When cubic SrPbZrTiO6 (space group F-43m, No. 216) is calculated with DFT-PBE, the a is 8.126 Å, the mass per unit volume is 6.559 g cm⁻³, the average nearest-neighbor distance ⟨dNN⟩ is 2.165 Å, the shortest bond length from Zr to its first coordination sphere is 2.090 Å and the distance from zirconium to the furthest atom in its first coordination sphere is 2.090 Å.
We ran DFT-PBEsol on aluminum antimonide (AlSb) and found that its mean atomic volume is 29.3 Å³/atom. As measured, it has a volume of 28.86 Å³/atom (diffraction).